| Formula | Symmetry | Method | Remark | Mean atomic volume [Å3/atom] | measured |
|---|---|---|---|---|---|
| tetragonal GaZnCd4 | No. 123 | SevenNet-0 (machine-learned potential) | - | 21 | - |
| monoclinic Ga2TeSe | No. 6 | r²SCAN+D3(BJ) | - | 27 | - |
| rhombohedral PbSnO3 (lead metastannate) | No. 148 | r²SCAN | doubtful | 17 | PbSnO3 (Fd-3m): volume 15.39 Å³/atom (diffraction) |
| rhombohedral AlIn3N4 | No. 160 | optB88-vdW | - | 15 | - |